Computed values

Calculations on HfNi4Pd in F-43m with r2SCAN with spin–orbit coupling yield a spin magnetisation of 0.19 T. With r2SCAN with spin–orbit coupling, we obtain for CrMnCoSi in F-43m a spin magnetisation of 0.52 T. Calculations on RaOsF6 in R-3m with r2SCAN with spin–orbit coupling (remark: may be wrong, to judge by measurements) yield a spin magnetisation of 0.19 T. Calculations on VFeCoGe in F-43m with r2SCAN with spin–orbit coupling yield a spin magnetisation of 0.50 T. As measured, VFeCoGe (alloy, Im-3m) has a saturation moment per atom of 0.4481 μB (100 K, magnetization isotherm to 3 T). Calculations on Mo3FePtN in P213 with r2SCAN with spin–orbit coupling yield a spin magnetisation of 0.40 T. Calculations on MnPd6Pt in Fm-3m with r2SCAN with spin–orbit coupling yield a spin magnetisation of 0.65 T. Calculations on spinel MnFe2O4 in Fd-3m with r2SCAN with spin–orbit coupling yield a spin magnetisation of 0.75 T. Experiment gives MnFe2O4 (Fd-3m) a saturation magnetisation of 0.52 T (spinel, 300 K). With r2SCAN with spin–orbit coupling, we obtain for NbCo4Ru in F-43m a spin magnetisation of 1.18 T. With r2SCAN with spin–orbit coupling, we obtain for paramontroseite VO2 in Pnma a spin magnetisation of 0.36 T. Calculations on Cs2MnF6 in Fm-3m with r2SCAN with spin–orbit coupling yield a spin magnetisation of 0.20 T. Calculations on Ti2IrAl in F-43m with r2SCAN with spin–orbit coupling yield a spin magnetisation of 0.39 T. Calculations on ScFeBC in P4/nmm with r2SCAN with spin–orbit coupling yield a spin magnetisation of 0.54 T. With r2SCAN with spin–orbit coupling, we obtain for MnFe3 in I4/mmm a spin magnetisation of 1.83 T. With r2SCAN with spin–orbit coupling, we obtain for SrCuZn2F8 in Cmmm a spin magnetisation of 0.07 T. Calculations on Y2Co3Al in P63/mmc with r2SCAN with spin–orbit coupling yield a spin magnetisation of 0.46 T. Calculations on V2Fe3Rh3 in Pmmm with r2SCAN with spin–orbit coupling yield a spin magnetisation of 0.69 T.